Computed values

Within MACE-MPA-0 (machine-learned potential), ordered Mg0.5Cd0.25Hg0.25S0.75Se0.25 [Pm] is found to have a lowest Γ-point phonon frequency excluding acoustic modes (imaginary reported as negative) of 31.14 cm^-1.
Within DFT (PBEsol), ordered Sr3Al2As0.5P3.5 [P1] is found to have a longitudinal wave speed cL in a polycrystal of 5.262 km s⁻¹, a polycrystalline transverse sound velocity of 3.009 km s⁻¹ and a Debye temperature ΘD from the average sound velocity of 342.8 K.
Cu3RhHf2 [P4mm] (under an applied pressure of 16 GPa) was studied in DFT (r2SCAN), where its lowest Γ-point phonon frequency excluding acoustic modes (imaginary reported as negative) equals 87.53 cm^-1.
β-TaNO [P21/c] was studied in DFT (PBEsol), where its volume per atom equals 10.6 Å^3/atom. Experimentally, it has a volume of 10.76 Å³/atom (diffraction).
SnRh2Cr [I4/mmm] (+2% uniaxial strain parallel to [110]) was studied in hybrid DFT (HSE06), where its volume per atom equals 15.3 Å^3/atom.
ZnCuPdLa [R3m] ((11-20) in-plane biaxial strain of -3.6%, no out-of-plane cell relaxation) was studied in HISS, where its DOS near EF (about ±0.2 eV) equals 0.435 states/eV per atom, its average vF equals 6.366 10⁵ m/s, its E(ε) − E(0) equals 30.57 meV per atom and its avg. in-plane stress (+ = tension) equals -7.206 GPa.
PtTiSe3Te [P3m1] was studied in HSE06+D3(BJ), where its calculated band gap equals 0.00 eV.
ordered Sn0.1Ge0.9 [Imm2] was studied in DFT (PBEsol), where its formation enthalpy equals 0.02 eV/atom.
Within hybrid DFT (HSE06), ZnPtH6 [R-3] is found to have an elastic stiffness constant C33 of 93.52 GPa, an elastic stiffness constant C44 of 21.11 GPa, a Hill-averaged Poisson ratio of 0.180, a longitudinal wave speed cL in a polycrystal of 3.079 km s⁻¹, a polycrystalline transverse sound velocity of 1.923 km s⁻¹ and a Debye temperature ΘD from the average sound velocity of 307.5 K.
TiSnO3 [P21/m] (+2.4% biaxial strain parallel to (010)) was studied in DSH, where its calculated minimum direct energy gap equals 3.903 eV.
Within DFT (r2SCAN), Sb2O5 [Fdd2] (+2% biaxial strain in the (001) plane) (remark: doubtful: two programs disagree under PBEsol) is found to have a volume per atom of 14.4 Å^3/atom. Experiment gives unstrained Sb2O5 (C2/c) a volume of 11.37 Å³/atom (diffraction).
Within DFT (LDA), smithsonite (ZnCO3) [R-3c] (at 4.5 GPa) is found to have a volume per atom of 8.8 Å^3/atom. As measured, ZnCO3 (R-3c) at ambient pressure has a volume of 9.39 Å³/atom (diffraction).
Within optB86b-vdW, CdSb2 [I4122] ((110) in-plane biaxial strain of +1.5%, no out-of-plane cell relaxation) is found to have a DOS near EF (about ±0.2 eV) of 0.161 states/eV per atom.
Within PBEsol+DMFT, Al4CuCo [R-3m] (keeping the PtCuAl4 lattice) is found to have a calculated band gap of 0.00 eV.
Within DFT (PBEsol), ordered Cs0.5Li0.5CuBr2 [I222] (uniaxial strain ∥ [100]: +1%, transverse dimensions constant) (remark: without LO-TO splitting) is found to have an ω_max(Γ) of 311 cm^-1.
Within HLE17, GaCd2AgSe4 [I-4] is found to have a mh* (harmonic average over directions) of 0.353 m_e.